Computed values

formula & symmetry & system & measured & method & remark & result \\
\hline
FeGa2 & Fm-3m & - & - & LDA & not the ground state; doubtful & ΔEf 0.1 eV atom⁻¹ \\
Fe3Si & Fm-3m & -2.4% axial strain in the [110] direction & unstrained Fe3Si (Fm-3m): ordered moment 2.4 μB (for Fe) & r2SCAN & - & electronic density of states near the Fermi level (within about 0.2 eV) 0.713 states/eV per atom; average band velocity magnitude at EF 4.017 10⁵ m/s; spin polarization around the Fermi energy -43.65 %; highest spin magnetic moment among all atomic sites 2.662 Bohr magnetons; total energy per atom referenced to zero strain 0.848 meV per atom; σ (uniaxial, tension positive) -0.309 GPa \\
BrS2Sb2ScSe2 & C2/m & - & - & SevenNet-l3i5 (machine-learned potential) & - & isotropic shear modulus μ (Hill approximation) 11.00 GPa; VRH-averaged elastic modulus E 28.30 GPa; largest normal-mode wavenumber at the simulation cell's Brillouin-zone center 270.0 1/cm; enthalpy of mixing ΔH_mix from the C2/m end members ScSb2S4Br and ScSb2Se4Br -15.94 meV per atom; Poisson's ratio νH in the Hill approximation 0.286; longitudinal wave velocity of the polycrystalline aggregate 2.823 km/s \\
Cu2Sn3 & P-3m1 & - & - & r2SCAN-L & - & electronic density of states near the Fermi level (within about 0.2 eV) 0.412 states/eV per atom \\
CSi5 & P3m1 & - & - & PBEsol & without LO-TO splitting & maximum zone-center phonon frequency (no LO-TO splitting) 719 1/cm \\
Ag3VSe4 & P-43m & - & - & PET-MAD-S 1.6+D3(BJ) (machine-learned potential) & - & volume per atom 29 A^3/atom \\
ordered Ga0.5Al0.5As0.5Sb0.5 & Pmc2_1 & - & - & TPSS & doubtful: it includes the strain energy of another functional's geometry & ΔEf -0.2 eV atom⁻¹ \\
Al7Cu & Pmmm & fixed AgAl7 cell & - & HSE06 & - & theoretical band gap 0.0 eV \\
Mg2InHf3Ir6 & Immm & - & - & PBEsol & - & volume per atom 16 A^3/atom \\
AlCa2O6Sb & C2/m & - & - & HSE06 & - & theoretical band gap 5.0 eV \\
BPSi2 & I-42d & under an applied pressure of 8 GPa & - & PET-MAD-S 1.6 (machine-learned potential) & - & volume per atom 14 A^3/atom \\
ordered ZrS0.5Se0.5Te & P3m1 & +0.5% axial strain in the [11-20] direction & - & HSE06+D3(BJ) & - & theoretical band gap 0.0 eV \\